DFT results

GeSi₃ (space group C2/m), uniaxially strained by -1.5% along [100] by Tersoff (force field) → energy relative to the unstrained cell 2.326 meV/atom, uniaxial stress, positive in tension -2.418 GPa
O₆SiSnZn₂ (space group R3) by LDA (VWN) → hole mass (harmonic mean over directions) 2.108 m_e
FeMnTe₂ (space group P3̄m1), uniaxially strained by -1% along [0001] by PBE → mean Fermi velocity 3.693 10⁵ m/s, largest spin moment on one atom 3.498 μB
Mn6SnBi (space group P-6m2) by PET-OMat-S (machine-learned potential) → volume 13.8 Å³ per atom
IIn₂P (space group R3m) by PBE+D3(BJ) (remark: doubtful) → mean electron effective mass 0.42 electron masses
C₂GePb₃ (space group P3m1) by PET-OMat-S (machine-learned potential) → shear modulus (Hill average) 18.71 GPa, Young's modulus (Hill average) 50.24 GPa, elastic constant C11 78.09 GPa, elastic constant C12 31.18 GPa, elastic constant C13 46.35 GPa, elastic constant C33 77.25 GPa
K₃Nb₂O₉Ta (space group Amm2) by r2SCAN → longest distance from K to its first shell of neighbours 2.952 Å
GaN₂Sc (space group Pna2₁) by GLLB-SC → computed smallest direct gap 5.246 eV
Al₂NP (space group P3m1), -0.75% (0001) biaxial strain by PBE → energy relative to the unstrained cell 1.376 meV/atom, mean in-plane stress, positive in tension -1.770 GPa
CdO₆Sn₂Zn (space group R3) by TASK → computed smallest direct gap 2.894 eV
GeHfSiZr (space group Pm) by PET-OMAD-S (machine-learned potential) → formation energy -0.89 eV per atom
NaI (space group Fm-3m) by PET-OMat-S (machine-learned potential) → volume 34.9 Å³ per atom [measured: volume 33.90 Å³/atom (diffraction)]
O₆PbRuSnZr (space group Imm2) by PBEsol → formation energy -1.79 eV per atom
Al₄As₂PSb (space group Pmm2) by PBEsol → bulk modulus 70 GPa
MoS₈WZr₂ (space group Pm) by r2SCAN+rVV10 → computed band gap 0.00 eV
Ca₂HfO₄ (space group Pbam) by r2SCAN → computed band gap 4.40 eV